Simulation summary

1. SiGeO4 (No. 18): r²SCAN mean atomic volume 8 Å3/atom
2. LiGeNO (No. 160): PBEsol (remark: doubtful) reciprocal of the direction-averaged inverse hole effective mass 1.233 mₑ
3. wurtzite indium mononitride (No. 186), uniaxial strain ∥ [1-100]: +3%: GFN1-xTB (tight binding) E_strain 4.040 meV/atom, uniaxial stress (+ tensile, − compressive) 2.500 GPa
4. Ti3In3Al2 (P-62m): vdW-DF3-opt2 mean atomic volume 18 Å3/atom
5. CdAg2GeSeTe3 (No. 8): PBEsol mean atomic volume 30 Å3/atom
6. As4S3O (P1), -3% biaxial strain in the (001) plane: HSE06+D3(BJ) mean atomic volume 20 Å3/atom
7. Cd2Pt (No. 225): r²SCAN (remark: doubtful) D(E) averaged from about 0.4 eV below to about 0.4 eV above EF 0.333 states/eV per atom
8. InSnCu2Au2 (No. 107): r²SCAN+rVV10 D(E) averaged from about 0.2 eV below to about 0.2 eV above EF 0.272 states/eV per atom
9. Cu3Au-type Ir3V, uniaxial strain ∥ [001]: +1.5%: MGGAC D(E) averaged from about 0.2 eV below to about 0.2 eV above EF 0.454 states/eV per atom, mean Fermi velocity ⟨vF⟩ 5.341 10⁵ m/s
10. AlAgAuY (No. 216): WC formation energy from the elements -0.6 eV atom⁻¹
11. MoCs2O2S2 (No. 15): HSE06 calculated energy gap 3.2 eV
12. TiGe2 (titanium digermanide) (No. 180): r²SCAN+SOC mean atomic volume 16 Å3/atom; vs experimental value: TiGe2 (Fddd): volume 15.97 Å³/atom (diffraction)